NaZn₄As₃ (space group R3̄m, no. 166), uniaxially strained by -1.6% along [112̄0]
functional: DFT-HSE06
cell volume per atom: 20.4 Å³/atom
observed: unstrained NaZn4As3 (R-3m): volume = 20.61 Å³/atom (200 K, diffraction)

MnRuGe (space group P6₃/mmc, no. 194)
functional: DFT-PBEsol
calculated VBM–CBM gap: 0.00 eV

KLi₃H₄Se₄ (space group P2, no. 3)
functional: DFT-PBEsol
electron effective mass: 0.38 mₑ

SrY₄S₅ (space group R3̄m, no. 166), lattice fixed to that of SrY₄Se₅
functional: DFT-PBEsol
remark: doubtful: the k-mesh, or the interpolation on it, may be too coarse
mean density of states in a window of roughly ±0.2 eV centred on E_F: 0.381 states/eV per atom

MnBiO₄ (space group I4₁/amd, no. 141), parallel spin alignment
functional: PBEsol+SOC
net magnetization: 0.33 Bohr magnetons per atom

Mg2HgZnTe4 (space group Cm)
functional: MGGAC
directionally averaged hole effective mass (harmonic mean): 0.500 mₑ

Ti₂Al₂WRu₃ (space group P4mm, no. 99)
functional: rMS-RPBEl
ΔH_f: -0.53 eV per atom

PdCu2Li2 (space group R-3m)
functional: GAM
cell volume per atom: 13.7 Å³/atom

VHfTaS₆ (space group R3̄, no. 148), R3̄-ordered, unlike-pair fraction 0%
functional: rev-vdW-DF2
net magnetization: 0.16 Bohr magnetons per atom

Ta₂VFe₃ (space group R3̄m, no. 166), parallel spin alignment
functional: DFT-r2SCAN
mean density of states in a window of roughly ±0.2 eV centred on E_F: 0.730 states/eV per atom
spin polarization near E_F: 19.92 %
maximum spin magnetic moment on a single atom: 2.282 μ_B

Sr₂Al₃GaSe₈ (space group Pm, no. 6), lattice fixed to that of Ba₂Al₃GaSe₈
functional: DFT-PBEsol
directionally averaged hole effective mass (harmonic mean): 0.700 mₑ

MgTi₃Cu₄ (space group R3̄m, no. 166)
functional: DFT-PBEsol
calculated VBM–CBM gap: 0.00 eV

MgNi₂Al (space group P6₃/mmc, no. 194)
functional: DFT (LDA)
mean density of states in a window of roughly ±0.2 eV centred on E_F: 0.562 states/eV per atom
modulus of rigidity (Hill average): 59.57 GPa
aggregate Young's modulus Y (VRH): 152.6 GPa
energy per atom referenced to the P4/mmm structure: 107.9 meV per atom
isotropic Poisson ratio (VRH): 0.281
polycrystalline longitudinal sound velocity: 6.076 km s⁻¹

TiVB₂ (space group P2₁/c, no. 14)
functional: DFT-r2SCAN
cell volume per atom: 9.8 Å³/atom

PbSn₂ZnSe₄ (space group P4mm, no. 99)
functional: DFT-r2SCAN
mean density of states in a window of roughly ±0.2 eV centred on E_F: 0.062 states/eV per atom

KTlBiH (space group P3m1)
functional: DFT (LDA)
cell volume per atom: 27.1 Å³/atom

VPb2 (space group P6222)
functional: DFT-r2SCAN
remark: not the ground state
ΔH_f: 0.41 eV per atom

MgCdSe₂ (space group P3̄m1, no. 164)
functional: DFT-HSE06
calculated VBM–CBM gap: 1.62 eV

Ca₂In₆Cd (space group P3̄m1, no. 164)
functional: DFT-r2SCAN
cell volume per atom: 26.5 Å³/atom

MgMnAu₂ (space group Fm3̄m, no. 225)
functional: SevenNet-l3i5 (machine-learned potential)
polycrystalline longitudinal sound velocity: 3.365 km s⁻¹
transverse sound velocity v_t of the polycrystalline aggregate: 1.233 km s⁻¹
elastic-constant Debye temperature T_D: 161.7 K

InAl₃N₂As₂ (space group Cmm2, no. 35)
functional: DFT-PBEsol
ΔH_f: -0.45 eV per atom

AgInMnTe2 (space group I-4m2)
functional: SevenNet-l3i5 (machine-learned potential)
ΔH_f: -0.07 eV per atom

CoNb6 (space group I4/mmm), -0.75% uniaxial strain along [001]
functional: PET-MAD-S 1.6 (machine-learned potential)
cell volume per atom: 16.9 Å³/atom

CdLa₂MnO₆ (space group R3̄, no. 148), lattice fixed to that of MgLa₂MnO₆
functional: DFT-PBEsol
maximum spin magnetic moment on a single atom: 2.611 μ_B
MAE per atom (> 0 for easy axis): 0.010 meV per atom
E_MCA/V (easy axis positive): 0.140 MJ/m³
orbital magnetic moment μ_L of the most magnetic species: -0.025 μ_B

Cu₃In₂Sb (space group Amm2, no. 38)
functional: SevenNet-0 (machine-learned potential)
cell volume per atom: 19.2 Å³/atom

SrTaO₂ (space group C2/m, no. 12), lattice fixed to that of CaTaO₂
functional: DFT-HSE06
mean density of states in a window of roughly ±0.2 eV centred on E_F: 0.279 states/eV per atom

C₁₂H₁₀N₂Te₂ (space group P1, no. 1), P = 3 GPa
functional: PET-OMAD-S+D3(BJ) (machine-learned potential)
remark: without LO-TO splitting
top zone-centre optical mode: 3053 cm^-1

Co₂Ni₂Cu₃ (space group Imm2, no. 44)
functional: DFT-PBEsol
bulk elastic modulus: 204 GPa

Zr3TaSi2 (space group P-3m1)
functional: PET-OMat-S (machine-learned potential)
remark: without LO-TO splitting
top zone-centre optical mode: 310 cm^-1

FeCSi (space group C2/m, no. 12), in the ferromagnetic phase
functional: DFT-PBEsol
cell volume per atom: 9.4 Å³/atom

Pd₂S₃ (space group R3̄, no. 148)
functional: DFT-PBEsol
ΔH_f: -0.27 eV per atom

W₂Mo₂SeTe₇ (space group P3m1, no. 156), uniaxially strained by +1% along [11̄00]
functional: r2SCANh
calculated lowest direct band-gap energy E_dir: 0.954 eV